Computed values

When SiO<sub>2</sub> [#12] is calculated with DFT (r2SCAN), the bulk elastic modulus is 105 GPa. Experimentally, SiO2 (rutile type, P42/mnm) has a bulk modulus of 306 GPa (single crystal, Brillouin scattering).